DFT (PBE) run on Pt6PbSb (P4/mmm), +1.5% uniaxial strain along [110] finished: mean transverse strain = -0.634 %
DFT-LDA run on TlAs (No. 221) finished: volume = 23.2 Å³ per atom
PBEsol+D3(BJ) run on Ga4TeSeS2, sheet, +2% biaxial strain in its plane finished: electron effective mass = 0.19 electron masses
AM05 run on Ti3Mo3Si5 (No. 8) finished: formation energy = -0.40 eV per atom
DFT (PBE) run on bixbyite lanthanum(III) oxide finished: formation energy = -3.42 eV per atom; vs measured: La2O3 (P-3m1): formation enthalpy = -1790 kJ/mol (298 K, thermochemical tables)
DFT (PBEsol) run on sulvanite-type copper niobium sulfide finished: bulk modulus = 46 GPa
PET-OMat-S (machine-learned potential) run on HfWVC3 (No. 164), P-3m1 order with 33% unlike pairs finished: volume = 10.6 Å³ per atom
PBE+D3(BJ) run on Cd2SnZnO4 (Pmm2) finished: longest distance from Cd to its first shell of neighbours = 2.235 Å
DFT (PBE) run on LuIn3 (No. 221) finished: mean Fermi velocity = 7.892 10⁵ m/s, shear modulus (Hill average) = 23.60 GPa, Young's modulus (Hill average) = 61.94 GPa, elastic constant C11 = 83.24 GPa, elastic constant C12 = 40.79 GPa, elastic constant C44 = 25.34 GPa
r2SCAN meta-GGA run on B2 IrAl (No. 221), at 6 GPa finished: lattice constant a = 2.972 Å, density = 13.87 g/cm³, mean distance to the nearest neighbour = 2.573 Å, shortest distance from Al to its first shell of neighbours = 2.573 Å, longest distance from Al to its first shell of neighbours = 2.573 Å, change in volume = -2.223 %; vs measured: IrAl (B2, Pm-3m) at ambient pressure: a = 2.977 Å; IrAl (Pm-3m) at ambient pressure: density = 13.709 g/cm³ (X-ray)
r2SCAN meta-GGA run on rock-salt niobium(IV) carbide (No. 225), at 4.5 GPa (remark: without LO-TO splitting) finished: highest zone-center phonon = 516 cm⁻¹; vs measured: NbC (Fm-3m) at ambient pressure: zone-centre TO phonon = 567 cm⁻¹ (zone-centre optical mode, TO and LO not distinguished)
HSEsol run on La2ScTaO7 (No. 65) finished: computed band gap = 4.17 eV
DFT (PBE) run on SnZnTe2, sheet, -1.5% biaxial strain in its plane (remark: doubtful) finished: electron affinity = 4.60 eV
HSE06 hybrid DFT run on WHfS4 (No. 164) finished: computed band gap = 0.00 eV
PET-MAD-S 1.6 (machine-learned potential) run on Hg4ZnSe5 (I-4m2) finished: bulk modulus = 49 GPa
PET-MAD-S 1.6 (machine-learned potential) run on InSi2PO8 (No. 119) (remark: without LO-TO splitting) finished: highest zone-center phonon = 1140 cm⁻¹
HSE06 hybrid DFT run on Pb2BiTaO6 (No. 38), +2.25% shear strain between [001] and [100] finished: computed band gap = 2.57 eV
DFT (PBE) run on Dy2V2Mn3Al12 (No. 166) finished: formation energy = -0.35 eV per atom
DFT (PBEsol) run on Fe2LuSi2 (No. 139) finished: volume = 14.0 Å³ per atom
DFT (PBEsol) run on AlGe2TaO6 (No. 225) finished: volume = 11.2 Å³ per atom
PBE+D3(BJ) run on Ga2PSb (No. 115), +3% biaxial strain in the (001) plane, other dimensions held (remark: without LO-TO splitting) finished: highest zone-center phonon = 305 cm⁻¹
DFT (PBE) run on sodium aluminium hydride (No. 119) finished: volume = 12.2 Å³ per atom; vs measured: NaAlH4 (I41/a): volume = 11.92 Å³/atom (diffraction)
r2SCAN meta-GGA run on orthorhombic caustic soda finished: computed band gap = 3.42 eV
HSE06@PBE run on B8N7As (Fmm2) finished: computed band gap = 2.56 eV